Simulation summary

compound & symmetry & system & method & remark & result & experiment \\
\hline
ordered Ga$_{0.2}$Al$_{0.8}$P & No. 82 & - & DFT-PBEsol & - & mass per unit volume 2.707 g/cm³; avg. NN distance r$_{NN}$ 2.364 Å; unit-cell edge length a 8.641 Å; c-axis length 5.465 Å; average distance from P to its 4 nearest neighbors 2.366 Å & - \\
AlNi$_2$PTi$_2$ & No. 160 & neutral vacant Ti site (4-fold site), 24-atom cell, chemical potentials of the pure elements & DFT-r2SCAN & - & formation enthalpy 3.5 eV & - \\
Al$_3$CuNiPt & No. 99 & neutral Al antisite on the Cu site, 24 atoms per supercell & DFT-r2SCAN & - & largest displacement of a host atom 0.228 Å & - \\
(110)-oriented ordered Cs$_{0.6}$K$_{0.4}$Cl surface & No. 123 & 11.5 Å slab & DFT-PBE & - & ionization potential 5.4 eV & - \\
PdPtTe2 & P21/m & - & rev-vdW-DF2 & - & V/N 24 Å³ per atom & - \\
(10$\bar{1}$0)-oriented ordered Sc$_{0.5}$Al$_{0.5}$N surface & No. 166 & 3.5 Å slab & DFT-PBEsol & - & ionization potential 4.2 eV & - \\
(11$\bar{2}$0)-oriented indium sulphide surface & No. 148 & 6.5 Å slab & PBE+D3 & doubtful: it includes the strain energy of another functional's geometry & specific surface energy 0.4 J/m2 & - \\
GeSiCSn & P3m1 & B substituting for C, 11.1% B & DFT-PBE & - & unit-cell edge length a 3.743 Å; c-axis length 6.290 Å; mean distance between the dopant and the closest atom 1.998 Å; per-atom volume change ΔV/V$_0$ 0.392 % & - \\
(100)-oriented AgSb$_2$Y surface & No. 129 & 6.4 Å slab & DFT-PBEsol & - & calculated band gap 0.0 eV & - \\
(11$\bar{2}$0)-oriented C$_2$Cs$_2$Pd surface & No. 164 & 8.6 Å slab & DFT-PBE & - & ionization potential 2.4 eV & - \\
CdBiS2Br & C2/m & - & MACE-MPA-0+D3(BJ) (machine-learned potential) & - & formation enthalpy -0.8 eV atom⁻¹ & - \\
ordered Zn$_{0.75}$Cd$_{0.25}$Cl$_2$ & No. 166 & isolated sheet, 1 ML & rev-vdW-DF2 & - & calculated lowest direct bandgap 4.185 eV & - \\
GeSiO4 & C2221 & P substituting for O (site 1 of 2), 1 in 16 & DFT-r2SCAN & - & ΔE$_{sub}$ 5.3 eV & - \\
(110)-oriented ordered Sc$_{0.6}$In$_{0.4}$N surface & No. 12 & 9.1 Å slab & WC & doubtful: it includes the strain energy of another functional's geometry & specific surface energy 2.4 J/m2 & - \\
GePb2SiC3Sn & Pmm2 & - & MACE-MPA-0 (machine-learned potential) & - & formation enthalpy 0.8 eV atom⁻¹ & - \\
TaTi & Pm-3m & (110) surface, 4.6 Å film & DFT-PBE & - & density of states within about 0.2 eV of the Fermi energy 1.558 states/eV per atom & - \\
As$_2$BaCuRu & No. 119 & Ca incorporated on the Ba sublattice, 1 out of 5 & rSCAN & doubtful: it includes the strain energy of another functional's geometry & ΔE$_{sub}$ 0.8 eV & - \\
(110)-oriented β-cobalt aluminide surface & - & 10.0 Å slab & DFT-r2SCAN & - & WF 4.9 eV & - \\
(11$\bar{2}$0)-oriented ordered CdS$_{0.5}$Se$_{0.5}$ surface & No. 166 & 8.0 Å slab & PW91 & - & calculated lowest direct bandgap 0.285 eV & - \\
ZrPtSi & Pnma & - & DFT-PBE & - & V/N 17 Å³ per atom & volume = 16.17 Å³/atom (295 K, diffraction) \\
NOTiZr & No. 160 & neutral Ti antisite on the Zr site, 28 atoms per supercell & DFT-r2SCAN & - & average displacement of first-nearest-neighbor atoms away from the defect site -0.067 Å; largest displacement of a host atom 0.085 Å & - \\
tetragonal bismuthyl iodide & - & isolated sheet, 1 ML & LAK & - & electron affinity χ 4.5 eV & - \\
WS2 & P63/mmc & sheet, 2 layers & PBE0@PBE & - & calculated band gap 2.6 eV & WS2 (2H monolayer, P63/mmc): optical gap = 1.95 eV (monolayer, film, 280 K, photoluminescence) \\
AlGa2N3 & Imm2 & neutral Al vacancy, 30-atom cell & DFT-PBEsol & - & total spin moment m$_s$ of the cell 3 Bohr magnetons; highest spin moment of any atom 0.447 Bohr magnetons & - \\
CoCuAl2 & P4/mmm & - & MACE-MPA-0 (machine-learned potential) & - & formation enthalpy -0.4 eV atom⁻¹ & - \\
delafossite copper indium oxide & No. 166 & - & DFT-PBEsol & - & V/N 14 Å³ per atom & volume = 13.60 Å³/atom (diffraction) \\
(100)-oriented AsB$_3$N$_2$ surface & No. 44 & 8.6 Å slab & MACE-MPA-0 (machine-learned potential) & - & specific surface energy 0.0 J/m2 & - \\
(0001)-oriented Hf$_3$Sb surface & No. 194 & 10.3 Å slab & DFT-r2SCAN & - & density of states within about 0.2 eV of the Fermi energy 0.709 states/eV per atom & - \\
(0001)-oriented phenacite-type germanium(IV) nitride surface & - & 4.7 Å slab & DFT-PBE & - & calculated lowest direct bandgap 0.390 eV & - \\
InGaAsSb & P3m1 & (11-20) surface, 6.4 Å film & MACE-MPA-0 (machine-learned potential) & - & specific surface energy 0.3 J/m2 & - \\
S$_2$SeTeZn$_4$ & No. 111 & - & DFT-PBEsol & - & V/N 22 Å³ per atom & - \\
ordered PbTe$_{0.5}$Se$_{0.5}$ & - & isolated sheet & DFT-PBEsol & - & calculated band gap 0.8 eV & - \\